DFT results

At the HSE06 level, BaSrZrS4 in #11 shows a calculated minimum direct energy gap of 3.312 eV.
At the HSE06 level, Mg3N2 in #194 shows a calculated minimum direct energy gap of 2.548 eV. As measured, Mg3N2 (Ia-3) has a band gap of 2.8 eV.
At the WC level, ordered Sc0.25Ga0.25Al0.5N in #10 shows a calculated minimum direct energy gap of 1.768 eV.
According to HSEsol, cadmoselite (CdSe) (+2% biaxial strain in the (10-10) plane, other dimensions held) has a calculated minimum direct energy gap of 1.332 eV, an elastic strain energy of 8.267 meV/atom and a half-trace of the in-plane stress tensor (compression negative) of 2.283 GPa. Experimentally, unstrained CdSe (α, P63mc) has a band gap of 1.74 eV (298 K).